We ran DFT (PBEsol) on Cl$_{6}$InK$_{3}$ (Fm$\bar{3}$m) (pressurized to 3 GPa) and found that its volume per atom is 28 Å³/atom. Experiment gives Cl6InK3 (P21/c) at ambient pressure a volume of 27.65 Å³/atom (295 K, diffraction).
When FeCoPdNi (Pmmm) (+1.5% biaxial strain in the (100) plane) is calculated with CHGNet 0.3.0 (machine-learned potential), the volume per atom is 12 Å³/atom.
We ran DFT-LDA on bismuth selenide iodide (Pnma) and found that its volume per atom is 31 Å³/atom. In the lab, it shows a volume of 32.34 Å³/atom (293 K, diffraction).
We ran rev-vdW-DF2 on Cl$_{6}$CsRbSbTl (F$\bar{4}$3m) and found that its volume per atom is 36 Å³/atom.
We ran DFT (PBE) on ordered In$_{0.25}$Ga$_{0.75}$N (Pm) (uniaxial strain ε = -2% along [010]) and found that its volume per atom is 13 Å³/atom.
When Ti5NbC3N3 (Cm) (-2.4% uniaxial strain along [100]) is calculated with GFN1-xTB (tight binding), the volume per atom is 9 Å³/atom.
We ran DFT (PBE) on Sn2SiGeO8 (Pm) and found that its volume per atom is 11 Å³/atom.
We ran DFT (PBE) on Mo$_{2}$W$_{5}$ (Fmmm) (+2.25% (100) biaxial strain) and found that its volume per atom is 17 Å³/atom.
When Bi$_{5}$Sb$_{3}$ (R3m) (uniaxial strain ε = -1.6% along [11$\bar{2}$0]) is calculated with PET-OMAD-S (machine-learned potential), the volume per atom is 33 Å³/atom.
We ran DFT (PBE) on ordered W$_{0.4}$Mo$_{0.6}$ (C2/m) (uniaxial strain ε = -1% along [001]) and found that its volume per atom is 16 Å³/atom.
When anti-CdI2-type CTa$_{2}$ is calculated with DFT (PBE), the volume per atom is 14 Å³/atom. Measurements on it find a volume of 13.77 Å³/atom (293 K, diffraction).
We ran DFT (PBEsol) on AgTi (Pm$\bar{3}$m) and found that its volume per atom is 17 Å³/atom. In experiments on AgTi (P4/mmm), the volume is 17.17 Å³/atom (diffraction).